rhombohedral cobalt(II) oxide in No. 160 / HISS / cell volume per atom: 11.8 Å³/atom [experimental value: CoO (Fm-3m): volume 9.71 Å³/atom (diffraction)]
monoclinic CdZn3Se2STe in No. 8 / rev-vdW-DF2 / ΔHf: -0.61 eV/atom
tetragonal LaNiGa in No. 129 / optB88-vdW / ΔHf: -0.49 eV/atom
cubic ScCo2Sn in No. 225, pressurized to 5 GPa / PET-OMat-S (machine-learned potential) (remark: without LO-TO splitting) / top zone-centre optical mode: 273 cm⁻¹
orthorhombic Tl2PdCl3Br in No. 38 / DSH+SOC / calculated Eg: 3.28 eV
tetragonal Mg2SeTe in No. 122, pressurized to 3 GPa / r²SCAN / volume strain εV: -5.886 %
monoclinic AlInS2Se in No. 9 / PET-OMat-S (machine-learned potential) / G_Hill: 15.08 GPa / Young's modulus (Voigt–Reuss–Hill average): 37.63 GPa / maximum zone-centre vibrational frequency of the computational cell: 440.1 cm⁻¹ / excess enthalpy over a mechanical mixture of I41md In2S2Se and I41md Al2S2Se: -6.277 meV/atom / polycrystalline Poisson's ratio ν (Hill average): 0.247 / longitudinal sound velocity vl (polycrystalline): 3.688 km s⁻¹
Sc2SbAs in R-3m / r²SCAN (remark: without LO-TO splitting) / top zone-centre optical mode: 261 cm⁻¹